DFT results

At the r²SCAN level, ErCuIn [P-62m] shows a shortest Cu–In bond length of 2.70 angstrom and a shortest Er–Cu bond length of 2.95 angstrom. At the r²SCAN level, Co$_4$LaSi$_4$ [#87] shows a La 5d partial density of states at the Fermi level per eV per La atom of 0.33, a La 4f partial density of states at the Fermi level per eV per La atom of 0.055, a Co 3d partial density of states at the Fermi level per eV per Co atom of 0.33 and a Si 3p partial density of states at the Fermi level per eV per Si atom of 0.14. According to r²SCAN, Ga$_9$Ru$_2$La$_3$ [#71] has an imaginary part of the dielectric constant due to interband transitions at 0.5 eV of 54, an imaginary part of the dielectric constant due to interband transitions at 0.75 eV of 55, an imaginary part of the dielectric constant due to interband transitions at 1 eV of 39, an imaginary part of the dielectric constant due to interband transitions at 1.25 eV of 33, an imaginary part of the dielectric constant due to interband transitions at 1.5 eV of 30 and an imaginary part of the dielectric constant due to interband transitions at 2 eV of 23. According to r²SCAN+rVV10, Bi$_2$Sr$_6$SbN [#14] has a shortest Sr–N bond length of 2.63 angstrom, a shortest Sr–Sb bond length of 3.15 angstrom and a shortest Sr–Bi bond length of 3.36 angstrom. According to r²SCAN, BiGa$_2$Au$_2$ [#139] has a density of states at the Fermi energy including spin-orbit interaction of 0.33 per eV per atom. At the r²SCAN level, NaAgCu2Se2 [P-3m1] shows a L* (CIELAB colour) of 60, a CIE a* of 1, a b* coordinate in CIELAB colour space of -7 and a C* value in CIELAB color space of 7. According to r²SCAN, yaroshevskite (V$_4$Cu$_9$O$_{18}$Cl$_2$) has a volume per atom of 13.4 Å3/atom. In experiments on it, the volume is 13.40 Å³/atom (diffraction). At the r²SCAN+rVV10 level, AuRb$_2$Br$_2$Cl$_2$ [#2] shows a hole mass 22° off [1−1−1] of 2.9 m_e and a hole mass 11° off [101] of 13 m_e. According to r²SCAN, LaVO4 [I41/a] has an absolute value of eQV_zz/h at the vanadium nucleus of 4.45 MHz, a highest V NQR frequency of 0.955 MHz, a principal EFG component V$_{zz}$ at the O site of 2.67 ×10²¹ V/m², a quadrupole asymmetry parameter for oxygen of 0.48, an absolute value of eQV_zz/h at the oxygen nucleus of 1.65 MHz and a highest O NQR frequency of 0.476 MHz. At the r²SCAN+rVV10 level, AuY$_5$Sb$_2$ [#62] shows a calculated energy band gap of 0.00 eV. According to r²SCAN, AgPdBa$_3$ [#63] has a Fermi-level density of states of 0.68 per eV per atom. At the r²SCAN shifted to the HSE06 gap level, Hg$_4$SiS$_6$ [#9] shows a 589 nm refractive index along an indicatrix axis inclined at 33° to a of 2.84, a refractive index along the b axis at 589 nm of 2.87 and a n (λ = 589 nm, E at 53° to c) of 2.94.